PET-MAD-S 1.6 (machine-learned potential) gives ZrTi3Si8 (Amm2) (-1.5% uniaxial strain along [100]) a volume of 15 Å³ per atom. DFT (PBEsol) gives IKPtS$_6$ (P$\bar{3}$1m) a volume of 27 Å³ per atom. DFT (PBEsol) predicts that SnGeSi2Se8 (Imm2) has a volume of 23 Å³ per atom. LAK gives Sc2GaY2N5 (I4/mmm) (+1% uniaxial strain along [100]) a volume of 13 Å³ per atom. AM05 predicts that Al$_2$Si$_2$Sr (P$\bar{3}$m1) (under 3 GPa pressure) has a volume of 21 Å³ per atom. rSCAN gives MgTe$_2$ (magnesium ditelluride) (P6$_3$/mmc) a volume of 33 Å³ per atom. In experiments on MgTe2 (Pa-3), the volume is 28.89 Å³/atom (diffraction). SevenNet-l3i5 (machine-learned potential) gives AsCu$_8$Sb$_3$ (P4mm) a volume of 16 Å³ per atom. DFT (PBE) gives PF4Cl (P4/nmm) a volume of 18 Å³ per atom. DFT-LDA predicts that MgO$_2$Zn (P3m1) (P3m1 atomic arrangement with 17% mixed pairs) has a volume of 11 Å³ per atom. DFT (PBE) gives Hg$_5$S$_3$SeTe (Imm2) (under 8 GPa pressure) a volume of 26 Å³ per atom. r2SCAN meta-GGA predicts that Si$_2$TaZr (Pmm2) (under 2.5 GPa pressure) has a volume of 16 Å³ per atom. DFT (PBEsol) gives KHg4As3 (P4/mmm) a volume of 24 Å³ per atom. PBE+D3(BJ) gives SnReS2Se2 (No. 156) (-2% [11-20] uniaxial strain) a volume of 21 Å³ per atom. MACE-MPA-0 (machine-learned potential) predicts that Al$_2$BiO$_6$Sc (P4/mmm) has a volume of 10 Å³ per atom. PBE+D3(BJ) predicts that Al$_2$CuO$_6$Sn (P$\bar{3}$m1) has a volume of 11 Å³ per atom. PET-OMAD-S (machine-learned potential) predicts that NbP$_3$Ta$_2$ (P$\bar{6}$m2) has a volume of 15 Å³ per atom. PBE+U predicts that CuGa$_2$InO$_4$ (P$\bar{6}$m2) has a volume of 12 Å³ per atom. DFT (PBE) gives rammelsbergite (NiAs2) (Pnnm) (+1.6% biaxial strain in the (001) plane) a volume of 17 Å³ per atom. In the lab, unstrained NiAs2 (Pnnm) shows a volume of 16.29 Å³/atom (diffraction). PBE+D3(BJ) predicts that V3ReS4Se4 (P3m1) (at 4 GPa) has a volume of 17 Å³ per atom. PW91 gives C$_2$HfZr (R$\bar{3}$m) a volume of 13 Å³ per atom. SevenNet-0 (machine-learned potential) predicts that B$_4$GeZn (Pmmm) (remark: doubtful: it relaxed to a cell whose proportions differ from the given one's by over 8%) has a volume of 10 Å³ per atom. PET-MAD-S 1.6 (machine-learned potential) predicts that Hf$_3$N$_8$Si$_3$ (Pm) has a volume of 13 Å³ per atom. DFT-LDA gives ZnCdPbO3 (P4mm) a volume of 15 Å³ per atom. DFT (PBE) gives Al$_2$NiRu (P4/mmm) (+0.8% biaxial strain parallel to (001)) a volume of 13 Å³ per atom. DFT (PBEsol) gives CoMgO$_4$Pb$_2$ (P4/mmm) a volume of 14 Å³ per atom. Stillinger-Weber (force field) predicts that S$_4$SeZn$_5$ (R3m) has a volume of 20 Å³ per atom. r2SCAN meta-GGA gives zincblende boron nitride (under 3 GPa pressure) a volume of 6 Å³ per atom. Experiment gives BN (F-43m) at ambient pressure a volume of 5.91 Å³/atom (diffraction). rigid-ion Morse (force field) predicts that O$_6$SiSnZn$_2$ (R3) (+2% biaxial strain parallel to (11$\bar{2}$0)) has a volume of 10 Å³ per atom. DFT (PBE) gives TaNbS5 (Cmcm) a volume of 34 Å³ per atom. LAK gives Si$_2$TiV (R$\bar{3}$m) a volume of 16 Å³ per atom. PET-MAD-S 1.6 (machine-learned potential) predicts that RuW (P4/mmm) has a volume of 15 Å³ per atom. PBE+U gives Fe$_3$Na$_4$O$_6$Tl$_2$ (C2/c) a volume of 16 Å³ per atom.